Computed values

Al4CON2 in I-42m, (110) surface, ending in Al2N2 over Al2CO, from the bulk band edges by HSE06 -> ionization potential 5.78 eV
C7H6NNaO3S2 in P212121, (0 1 1) surface plane, H-terminated, with O (out of NaCHO2N), CH, O, S (out of CS), half a plane of C2H4, C (out of CS), C2HO, NaCHON (out of NaCHO2N), C and C2H2S beneath, from the bulk band edges by HSE06 -> ionization potential 6.79 eV
Na2ZnV2O7 in P-421m, (1 0 0) surface plane, NaO-terminated, with VO beneath, from the bulk band edges by r²SCAN -> ionization potential 5.89 eV
C12H8Br2FeN4 in Pnnm, (0 1 0) surface plane, N-terminated, with H beneath, from the bulk band edges by HSE06 -> ionization potential 6.43 eV
Ca6ZrSe8 in Fm-3m, (2 1 0) surface plane, Se-terminated, with Ca4Se2 beneath, from the bulk band edges by HSE06 -> ionization potential 5.34 eV
CoFeO(PO4) in Pnma, (0 1 0) surface plane, terminated by half a plane of Co, with O beneath, from the bulk band edges by HSE06 -> ionization potential 7.42 eV
BaLa2S4 in Pnma, (001) surface, ending in S over S and Ba, from the bulk band edges by HSE06 -> ionization potential 6.40 eV
Sr6ScGa(BO3)6 in R-3, (31-42) surface, ending in SrO (out of Sr2B3O4) over half a plane of O, half a plane of O, SrB3O3 (out of Sr2B3O4) and SrO, from the bulk band edges by r²SCAN -> ionization potential 5.92 eV
BiOSe in I4/mmm, (1 0 3) surface plane, terminated by half a plane of Bi, with OSe beneath, from the bulk band edges by r²SCAN -> ionization potential 5.15 eV
Ca3Al2P4 in C2/c, (1 1 0) surface plane, Ca-terminated, with P beneath, from the bulk band edges by r²SCAN -> ionization potential 3.60 eV
angelellite (Fe4O3(AsO4)2) in P-1, (0 0 1) surface plane, O-terminated, with Fe beneath, from the bulk band edges by HSE06 -> ionization potential 7.70 eV
Mg2Cd3Se5 in I-4m2, (0 0 1) surface plane, terminated by half a plane of Cd, with Se and Cd beneath, from the bulk band edges by r2SCAN+rVV10 -> ionization potential 5.86 eV
InPSe2S2 in C2, (1 0 0) surface plane, S-terminated, with Se beneath, from the bulk band edges by HSE06 -> ionization potential 6.65 eV
claudetite II (As2O3), (0 0 1) surface plane, AsO-terminated, with AsO and O beneath, from the bulk band edges by HSE06 -> ionization potential 6.52 eV
CrO2F2 in P21/c, (1 0 -1) surface plane, O-terminated, with F beneath, from the bulk band edges by r2SCAN+rVV10 -> ionization potential 9.19 eV
dolomite-type SrSn(BO3)2 in R-3, (0001) surface, ending in half a plane of Sr over BO3, from the bulk band edges by r²SCAN -> ionization potential 4.41 eV
MgMn2Se3 in Immm, (0 1 0) surface plane, MgMn2Se3-terminated, with MgMn2Se3 beneath, from the bulk band edges by HSE06 -> ionization potential 5.18 eV
MnPt3O6 in Cmmm, (100) surface, ending in half a plane of Pt over 2 O, from the bulk band edges by HSE06 -> ionization potential 5.88 eV
HfZrO4 in I41md, (1 0 1) surface plane, terminated by 2 O, with 2 O and Hf3Zr beneath, from the bulk band edges by r²SCAN -> ionization potential 7.56 eV
scheelite-type YCrO4, (0 0 1) surface plane, terminated by 2 O, with YCr beneath, from the bulk band edges by HSE06 -> ionization potential 7.20 eV
Cs3Yb(SO4)3 in Cc, (0 1 0) surface plane, terminated by Cs (out of CsO), with O (out of CsO) and Cs beneath, from the bulk band edges by r²SCAN -> ionization potential 5.75 eV
HfTi2Pd4Sb4 in I-42m, (0 0 1) surface plane, terminated by half a plane of Pd, with HfSb2 beneath, from the bulk band edges by HSE06 -> ionization potential 4.75 eV
SrCu2GeS4 in P3221, (10-10) surface, ending in S over Cu, from the bulk band edges by r²SCAN -> ionization potential 4.87 eV
Ge3N4 in P31c, (10-10) surface, ending in Ge over Ge and 2 N, from the bulk band edges by HSE06 -> ionization potential 6.60 eV
marcasite-type RuP2 in Pnnm, (101) surface, ending in P over Ru, from the bulk band edges by r²SCAN -> ionization potential 5.15 eV
CaZn2P2 in P-3m1, (10-12) surface plane, P-terminated, with Zn beneath, from the bulk band edges by r²SCAN -> ionization potential 4.53 eV [expt.: CaZn2P2 (P-3m1): ionisation energy 5 eV (powder, photoelectron yield spectroscopy)]
C12H22CaO14 in C2, (0 0 1) surface plane, H-terminated, with O beneath, from the bulk band edges by r2SCAN+rVV10 -> ionization potential 6.16 eV
Y2(CO3)3 in I213, (1 1 1) surface plane, terminated by 3 O, with 3 O and YC3O3 beneath, from the bulk band edges by HSE06 -> ionization potential 9.37 eV
Sr3EuRhO6 in R-3c, (11-20) surface plane, terminated by 2 Sr, with 2 O beneath, from the bulk band edges by r²SCAN -> ionization potential 2.93 eV
Cs2KMn3F12 in C2/c, (111) surface, ending in F (out of CsF2) over F (out of CsF2) and 2 F, from the bulk band edges by r2SCAN+U -> ionization potential 6.60 eV
BaNd2CoS5 in I4/mcm, (101) surface, ending in half a plane of S over Nd, from the bulk band edges by r²SCAN (remark: 4f levels left out) -> ionization potential 5.65 eV
BaAs2 in Pc, (0 0 1) surface plane, Ba-terminated, with BaAs beneath, from the bulk band edges by r2SCAN+rVV10 -> ionization potential 3.28 eV